Simulation summary

1. ZrTaSe4 (C2/m): LDA computed electronic band gap 0.00 eV
2. PbCuTiH6 (F-43m): PET-OMat-S (machine-learned potential) polycrystalline longitudinal sound velocity 4.098 km s⁻¹, transverse wave speed cT in a polycrystalline solid 2.035 km s⁻¹, Debye temperature from elastic wave velocities 305.2 K
3. Ga3As2Se (P-3m1): HSE06 DOS near EF (about ±0.2 eV) 0.246 states/eV per atom
4. Ru5Ni3 (Cmmm), cell parameters taken from Co5Ni3: LDA DOS near EF (about ±0.2 eV) 1.034 states/eV per atom
5. MgTlO6I (P312): PBEsol average volume per atom 12.2 Å³/atom
6. ordered SnS0.2Se0.8 (C2/m), 3 GPa: PBEsol computed electronic band gap 0.00 eV
7. cubic CsPbBr3 (Pm-3m), -1.5% uniaxial strain along [001]: PBEsol directional harmonic mean hole mass ⟨1/mh*⟩⁻¹ 0.127 mₑ, strain energy per atom 1.578 meV/atom, tension-positive uniaxial stress -0.820 GPa; vs observed: unstrained CsPbBr3 (Pnma): hole mass 0.26 m_e (angle-resolved photoelectron spectroscopy)
8. Fe3Sn (P63/mmc): PBEsol crystallographic density Dx 9.016 g/cc, mean NN distance 2.499 Å, unit-cell parameter a 5.351 Å, c 4.252 Å, mean bond length between the Fe site and its 12 nearest neighbours 2.640 Å; vs observed: a = 5.46 Å (Ni3Sn type, high-temperature phase)
9. AlAsO4 (C2221), ε_biax = -3% in the (001) plane, all other strains zero: LDA directional harmonic mean hole mass ⟨1/mh*⟩⁻¹ 2.574 mₑ
10. TiPt (P4/nmm): AM05 (remark: doubtful: it includes the strain energy of another functional's geometry) heat of formation -0.77 eV atom⁻¹
11. pyrochlore La2Zr2O7: PBEsol average volume per atom 14.0 Å³/atom; vs observed: volume 14.26 Å³/atom (diffraction)
12. AgAuPbO2 (C2/c): PBE0 computed minimum direct band gap 2.604 eV
13. UBi2 (Pnma): PBEsol (remark: without LO-TO splitting) highest phonon wavenumber at q = 0 (without LO–TO splitting) 128 cm⁻¹
14. C6H6IP (P21/m), 2 GPa: rVV10 directional harmonic mean hole mass ⟨1/mh*⟩⁻¹ 1.612 mₑ
15. CoInAlSe4 (I-4): SevenNet-0 (machine-learned potential) (remark: without LO-TO splitting) highest phonon wavenumber at q = 0 (without LO–TO splitting) 315 cm⁻¹
16. ZrSeS (P-4m2), -0.5% [100] uniaxial strain: GFN1-xTB (tight binding) average volume per atom 25.4 Å³/atom
17. Cu2HgSiSeS2Te (Cm), +3% uniaxial strain along [001], other dimensions held: r2SCAN+D3(BJ)+SOC average electron effective mass 0.14 mₑ
18. C7H8O2Te (P-1), 4 GPa: HISS+SOC computed electronic band gap 2.54 eV
19. YTiCu6 (Pmm2): LDA (remark: doubtful: it includes the strain energy of another functional's geometry) heat of formation -0.11 eV atom⁻¹
20. SiGa (I-4m2): LDA heat of formation 0.24 eV atom⁻¹
21. Ruddlesden-Popper Sr2SnO4 (I4/mmm), 1.5 GPa: HSE06 average electron effective mass 0.35 mₑ
22. ordered Mg0.5Zn0.5In (R-3m), cell parameters taken from AgZnIn2: LDA (remark: doubtful) mean Fermi velocity ⟨vF⟩ 11.54 10⁵ m/s
23. Ba2AuAg3Ge4 (P-4m2), 1.5 GPa: LDA computed electronic band gap 0.00 eV
24. Mn2Ta2CSi2 (I4/mmm): PBEsol bulk modulus B 233 GPa